First-principles data

compound	space group	system	theory	remark	result	measured
Cd3SSeTe	Cm	-	PBE	-	cell volume per atom 30.5 Å³ per atom	-
Ag2Cu	-	(0001)-oriented slab, slab thickness ca. 13 Å, Miller indices {111} in the underlying cubic lattice, Au substitution at the outermost Ag positions	WC	-	DOS within ~0.2 eV of EF 0.289 states/eV per atom	-
IrAuAg2	Pmm2	neutral Ir vacancy, cell size N_atoms = 32	LDA	-	DOS within ~0.4 eV of EF 0.662 states/eV per atom	-
ordered Ba0.75Ca0.25BiS2F	-	isolated sheet	r2SCAN	doubtful: the cell and its end members may not have kept one structure	ΔE_mix vs. isostructural 2D CaBiS2F and 2D BaBiS2F 9.140 meV per atom	-
chalcopyrite MgSiP2	-	-	GW (G₀W₀@PBE)	-	calculated E_gap 1.94 eV	band gap 2.34 eV (chalcopyrite, UV-vis-NIR transmittance)
LiMgVO4	Cmcm	-	PBEsol0	-	calculated maximum gap around the Fermi energy 5.695 eV; calculated occupied-unoccupied gap 5.695 eV	band gap 3.43 eV (powder, UV-Vis diffuse reflectance)
sphalerite ZnTe	-	-	PBEsol	-	calculated E_gap 0.99 eV	band gap 2.25 eV (cubic, 300 K)
1T-RhTe2	P-3m1	(10-10)-oriented surface, 16.9 Å thick film	PBEsol	-	vacuum work function 4.63 eV	-
ordered ThSi0.5Ge0.5	Pmc2_1	(010)-oriented surface, 17.6 Å thick film	PBEsol	-	DOS within ~0.2 eV of EF 0.796 states/eV per atom	-
ordered GaSe0.5S0.5	P3m1	isolated sheet, 1 layer thick	PBE+D3(BJ)	doubtful	VBM depth below vacuum 5.92 eV	-
NaCu4S3O	P3m1	-	SCAN	-	calculated E_gap 0.00 eV	-
CuInSe2	R3m	-	PBEsol	-	a 4.075 angstrom; lattice parameter c 20.00 angstrom; ρ_calc 5.825 g/cc; avg. NN distance rNN 2.448 angstrom; separation of the closest pair of atoms 2.386 angstrom	CuInSe2 (chalcopyrite, I-42d): density 5.77 g/cm³
α-NaS	-	(10-10)-oriented surface, 4.4 Å thick film	PBEsol	-	VBM depth below vacuum 3.54 eV	-
ordered W0.5Mo0.5Se2	P-3m1	substitutional Nb impurity at the W site, doped with 16.7% niobium	vdW-DF-cx	-	calculated maximum gap around the Fermi energy 0.398 eV; calculated occupied-unoccupied gap 0.000 eV	W0.5Mo0.5Se2 (monolayer, P63/mmc): optical gap 1.57 eV (monolayer, 300 K, photoluminescence)
Sr2CuO3	Immm	(001)-oriented surface, 19.1 Å thick film	PBE	doubtful	DOS within ~0.2 eV of EF 0.121 states/eV per atom	-
Pt	Fm-3m	neutral N in an interstitial position, cell size N_atoms = 27	PBEsol	doubtful	DOS within ~0.4 eV of EF 1.276 states/eV per atom	-
ZrTe2	P-3m1	neutral Te self-interstitial, 27-atom host supercell, Te-rich regime	LDA	-	formation enthalpy 3.21 eV	-
MnFe6	C2/m	(100)-oriented surface, 10.1 Å thick film	PBEsol	doubtful	vacuum work function 4.44 eV	-
HfSnS2Se2	P2/m	neutral S vacancy, +0.5% biaxial (100) strain, 24-atom supercell, elemental reference states	PET-MAD-S 1.6 (machine-learned potential)	doubtful: it includes the strain energy of another functional's geometry	formation enthalpy 2.32 eV	-
Al3GaO6	Pm	-	PBEsol	-	ΔEf -2.77 eV per atom	-
PtAl	P4/mmm	-	WC	-	DOS within ~0.2 eV of EF 0.345 states/eV per atom; average Fermi velocity 8.842 10⁵ m/s	-
RuGe	Pm-3m	Au substituting for Ru, 1 in 16	PET-OMat-S (machine-learned potential)	-	energy of substitution 2.04 eV	-
hcp Cd	-	(0001)-oriented surface, 11.3 Å thick film	PBEsol+SOC	-	calculated E_gap 0.00 eV	bulk Cd (P63/mmc): band gap 0 eV (a metal, no gap)
Ga2CO	P3m1	(11-20)-oriented surface, 5.0 Å thick film	MACE-MPA-0 (machine-learned potential)	-	surface energy per unit area 0.88 J/m²	-
EuGe2-type CaSi2	-	(11-20)-oriented surface, 7.8 Å thick film	LDA	-	DOS within ~0.2 eV of EF 0.383 states/eV per atom	-
hexagonal CdS	-	substitutional Br impurity at the S site, 1/18 substitution	PBE	-	a 4.219 angstrom; lattice parameter c 6.884 angstrom; average distance from the dopant site to its 4 nearest neighbors 2.894 angstrom; ΔV_atom/V_atom 2.448 %	-
TiPdSi2	P2_1/m	(010)-oriented surface, 7.0 Å thick film	PET-MAD-S 1.6 (machine-learned potential)	-	surface energy per unit area 1.29 J/m²	-
CuNiTe2	P-3m1	-	PET-OMat-S (machine-learned potential)	-	cell volume per atom 19.6 Å³ per atom	-
ordered Ge0.4Si0.6	C2/m	(001)-oriented surface, film thickness: 16.0 Å, termination: H	MACE-MPA-0 (machine-learned potential)	-	surface energy γ relative to the bulk crystal and gas-phase H2 0.293 J/m²	-
La2Ti2O7	Cmc21	Sc substituting for Ti (site 2 of 2), 1 in 8	PBEsol	-	energy of substitution 1.89 eV	-
2H-AlP	-	substitutional Sb impurity at the P site, 1/18 substitution	HSE06@PBE	-	calculated maximum gap around the Fermi energy 2.463 eV; calculated occupied-unoccupied gap 2.463 eV	undoped AlP (phase not stated): band gap 2.5 eV (at 0 or 4 K)
Mo2Fe	-	(001)-oriented slab, slab thickness ca. 13 Å, Miller indices {110} in the underlying cubic lattice, W substitution at the outermost Mo positions	PBE	-	DOS within ~0.2 eV of EF 0.863 states/eV per atom; spin polarization around the Fermi energy 8.10 %; maximum local spin moment 2.205 μ_B	-